Computed values

When Pd2SnO6 (C2/m) is calculated with HSE06 hybrid DFT, the calculated Eg^dir is 3.21 eV, the calculated energy gap including spin-orbit interaction is 2.86 eV and the calculated min. direct gap (incl. SOC) is 3.21 eV.
In the lab, Ta2O5 (Amm2) shows a band gap of 4.0 eV (powder, diffuse reflectance). In the lab, Ta2O5 (phase not stated) shows a band gap of 4.0 eV (approximate). We ran GW (G0W0@r²SCAN) on B-Ta2O5 (C2/c) and found that its calculated Eg^dir is 5.16 eV, its quasiparticle renormalization factor Z at the VBM is 0.75, its quasiparticle residue at the bottom of the conduction band is 0.81, its calculated energy gap including spin-orbit interaction is 4.96 eV and its calculated min. direct gap (incl. SOC) is 5.14 eV.
When BaAgAsSe3 (C2/m) is calculated with HSE06 hybrid DFT, the calculated Eg^dir is 1.55 eV and the calculated energy gap including spin-orbit interaction is 1.33 eV.
We ran HSE06 hybrid DFT on Cs3TlCu2Br8 (P-3m1) and found that its calculated Eg^dir is 0.50 eV, its calculated energy gap including spin-orbit interaction is 0.36 eV and its calculated min. direct gap (incl. SOC) is 0.42 eV.
When Rb2NiHCl6 (C2/m) is calculated with HSE06 hybrid DFT, the calculated Eg^dir is 2.04 eV.
We ran HSE06 hybrid DFT on Rb3Nd2AcSe6 (C2/m) (remark: 4f levels left out) and found that its calculated Eg^dir is 3.18 eV, its calculated energy gap including spin-orbit interaction is 2.71 eV and its calculated min. direct gap (incl. SOC) is 3.11 eV.
We ran HSE06 hybrid DFT on K4InI5 (I4/mmm) and found that its calculated Eg^dir is 2.48 eV, its calculated energy gap including spin-orbit interaction is 2.40 eV and its calculated min. direct gap (incl. SOC) is 2.40 eV.
When Au2TiTe3 (C2/m) is calculated with HSE06 hybrid DFT, the calculated Eg^dir is 0.58 eV, the calculated energy gap including spin-orbit interaction is 0.39 eV and the calculated min. direct gap (incl. SOC) is 0.58 eV.